r2SCANh run on Na₂CdGe₂Se₆ (space group Cc, No. 9), at the r2SCAN+rVV10 geometry finished: calculated minimum direct band gap = 2.50 eV
r2SCAN0 run on NbS2Cl2 (space group C2/m), on the r2SCAN+rVV10 structure finished: calculated minimum direct band gap = 3.32 eV
HSEsol run on ErBiW2O9 (space group Pnma) (remark: 4f levels left out) finished: calculated minimum direct band gap = 4.23 eV
PBE0 run on Sr₄V₂O₄(Se₂O₅)(SeO₃)₄ (space group Fdd2, No. 43) finished: calculated minimum direct band gap = 5.01 eV; vs experiment: band gap 2.66 eV (powder, UV-vis diffuse reflectance)